Calculated properties

Crystal  Symmetry  Case  Method  Remark  Result  measured
Hg2STe  R3m  -  optB88-vdW  -  volume 32.2 Å³/atom  -
Hf2NO  No. 166  -  DFT-PBE  -  volume 11.8 Å³/atom  -
NaBiSSe  R3m  -  DFT-PBE  -  volume 26.0 Å³/atom  -
cuprite (Cu2O)  -  +1% strain applied along the [111] axis  PBE0  -  calculated minimum vertical band gap 2.617 eV  unstrained Cu2O (cuprite, Pn-3m): band gap = 2.17 eV (single crystal, 1.2 K, optical absorption)
Ni8CO  P4/mmm  +1% uniaxial strain along [001]  DFT-PBEsol  -  average transverse strain -0.251 %  -
In2B3N5  No. 42  under an applied pressure of 0.5 GPa  SCAN  -  calculated bandgap 2.20 eV  -
Ge3Si3N8  P-6  -0.75% biaxial strain in the (0001) plane  AM05  -  conduction-band effective mass 0.38 mₑ  -
ReVNb2  No. 10  +2% strain applied along the [010] axis  DFT-PBEsol  without LO-TO splitting  highest optical phonon frequency at Γ 284 1/cm  -